First-principles data

[r2SCAN-L] Mg4Ca3 (P63/m) (remark: doubtful: it includes the strain energy of another functional's geometry): ΔHf = -0.01 eV per atom
[HSE] FeBaS2O8 (P-3), neutral Cu at an interstitial site, 36-atom simulation cell (remark: doubtful): calculated maximum bandgap in the neighbourhood of the Fermi energy = 2.492 eV
[r²SCAN] VPt3 (Pm-3m), Nb substituting for V, 1 in 8 (remark: doubtful: it includes the strain energy of another functional's geometry): energy of substitution = -0.64 eV
[DFT-LDA] Ag4YMg6 (P-6m2), Au atom occupying a Mg lattice site (4-fold site), 1 out of 18: DOS near EF (about ±0.4 eV) = 0.423 states/eV per atom
[optPBE-vdW] RuCo3 (P-6m2), (11-20) surface, 6.4 Å film: DOS near EF (about ±0.2 eV) = 1.294 states/eV per atom, near-EF spin polarization = -38.48 %, maximum atom-resolved spin moment = 1.818 μB
[MACE-MPA-0 (machine-learned potential)] Al6Ni (P-1): V/N = 15.5 A^3/atom
[r²SCAN] ZnCu2O4 (I41/amd) (remark: not the ground state): a-axis length = 5.846 Å, c-axis length = 8.267 Å
[HISS] AlSc2Y2N5 (C2/m): calculated direct gap Eg,dir = 2.844 eV
[GGA-PBEsol] (100)-oriented HfO2 surface (P42/nmc), slab thickness = 3.6 Å (remark: doubtful: the cells may differ in a second way, such as a distortion that only some of them made, so their differences needn't come from the stated change): valence band maximum below the vacuum level = 6.10 eV
[GGA-PBEsol] (010)-oriented Ag2AsS3 surface (Imm2), slab thickness = 17.1 Å (remark: doubtful): surface energy = 0.24 J/m^2
[WC] Bi2SrO6 (P-31m), neutral H at an interstitial site, 27-atom simulation cell: calculated maximum bandgap in the neighbourhood of the Fermi energy = 1.099 eV, calculated energy gap between occupied and unoccupied states = 0.000 eV; vs measured: undoped Bi2SrO6 (P-31m): optical gap 2.0 eV (diffuse reflectance)
[r2SCAN+D4] InSr2SbO6 (C2/m), P atom occupying an O lattice site (3-fold site), 1 out of 18: calculated maximum bandgap in the neighbourhood of the Fermi energy = 0.851 eV, calculated energy gap between occupied and unoccupied states = 0.851 eV; vs measured: undoped InSr2SbO6 (P21/c): band gap 4.2 eV (powder, diffuse reflectance)
[revTPSS] TaNbO5 (Pm), neutral O vacancy (next to 2 Nb), 28-atom cell, from the pure elements (remark: doubtful: it includes the strain energy of another functional's geometry): formation energy = 4.75 eV
[GGA-PBEsol] ordered YSe0.75S0.25 (Pm-3m), La atom occupying an Y lattice site (next to 6 Se), 1 out of 16 (remark: doubtful: the average over energy may be far from the value at the Fermi level itself, and can even change the other way): DOS near EF (about ±0.4 eV) = 0.492 states/eV per atom
[MACE-MPA-0 (machine-learned potential)] MoRhPt (I4mm), neutral Pt vacancy, 27-atom cell, from the pure elements: formation energy = 2.47 eV
[PET-OMat-S (machine-learned potential)] Rh2UB2C (Fmmm): bulk modulus = 214 GPa
[r²SCAN] (10-10)-oriented Cd3S2Se surface (P63mc), slab thickness = 10.9 Å: valence band maximum below the vacuum level = 5.99 eV
[r²SCAN] Cu4Ag2AsPS8 (Pm): ΔHf = -0.30 eV per atom
[r2SCAN+SOC] Sc2Al3SiGe (Cm) (remark: doubtful: it includes the strain energy of another functional's geometry): mixing energy relative to Sc2Al3Ge2 and Sc2Al3Si2 in the C2/m structure = 2.943 meV atom⁻¹
[r2SCAN-L] Pt4S3Se5 (Pm) (remark: doubtful: it includes the strain energy of another functional's geometry): ΔHf = -0.39 eV per atom
[HSE] Sn2GaZr5 (C2/c), neutral vacant Zr site (6-fold site), 32-atom simulation cell: DOS near EF (about ±0.4 eV) = 0.754 states/eV per atom
[GGA-PBEsol] AlScGe (P4/nmm): DOS near EF (about ±0.4 eV) = 0.496 states/eV per atom
[rev-vdW-DF2] (10-10)-oriented Zn6Ti2Sc surface (P6/mmm), slab thickness = 6.4 Å: work function Φ = 4.53 eV
[Stillinger-Weber (force field)] (010)-oriented Zn2HgS3 surface (Fdd2), slab thickness = 5.9 Å: surface energy = 0.92 J/m^2